Simulation summary

Crystal; Space group; System; Functional; Remark; Cell volume per atom [Å3/atom]; measured
Be3Mg3S5Te; P3m1; -; MACE-MPA-0 (machine-learned potential); -; 20; -
CaEu₂La₃Zn₃In₃; Imm2, orthorhombic; -; r²SCAN; -; 29; -
GaBP2; P3m1; +3% biaxial strain in the (0001) plane; revTPSS; -; 17; -
sodium silver antimonide Na₃Ag₃Sb₂; R-3m, rhombohedral; -; r²SCAN; -; 26; -
HfCuGeSi; P4/nmm, tetragonal; -; MS-B86bl; -; 16; -
scandium silver tungsten oxide ScAgW₂O₈; I-4m2, tetragonal; P = 7.5 GPa; rev-vdW-DF2; -; 13; -
B1 GeC; -; -; GGA-PBEsol; -; 10; -
HfNF; R-3m; -; HSE; -; 12; -
calcium ruthenium platinum oxide Ca₂RuPtO₆; C2/m, monoclinic; -; r²SCAN; -; 11; -
Ta-Rh-Pd compound Ta₂RhPd; P4/mmm, tetragonal; -; SOGGA11; -; 16; -
cesium sodium niobium selenide Cs₂NaNbSe₄; I-42m, tetragonal; -; GGA-PBEsol; -; 34; -
Al4PAs3; Pmm2; -; r²SCAN; -; 22; -
Pb₅Ge₂Si₃; Imm2, orthorhombic; -; DFT-LDA; -; 28; -
YScNb2O8; P2; -; optB86b-vdW; -; 12; -
scandium ruthenium cobalt carbide ScRuCo₂C; P4/mmm, tetragonal; -; r²SCAN; -; 12; -
Al₃SbS₄Se₂; Cm, monoclinic; -; HSE; -; 27; -
Pt-Cu-Al compound PtCuAl₂; Fm-3m, cubic; -; r²SCAN; -; 14; -
AgAl₂AsSe₂; I-4m2, tetragonal; -; PET-OMat-S (machine-learned potential); -; 25; -
Mo3Rh2Cu3; P-4m2; -; PET-OMat-S (machine-learned potential); -; 14; -
Ba₂CuO₂F; R-3m, rhombohedral; -; vdW-DF-cx; -; 22; -
Ni2TaAl3; Cmmm; -; r²SCAN; -; 14; -
LaLuCu₂O₂Se₂; P4mm, tetragonal; -; r²SCAN; -; 17; -
HgMn₄S₂Te₃; R3m, rhombohedral; -; r²SCAN; not the ground state; 29; -
D022 VNi₃; -; -; r²SCAN; -; 11; volume = 11.14 Å³/atom (diffraction)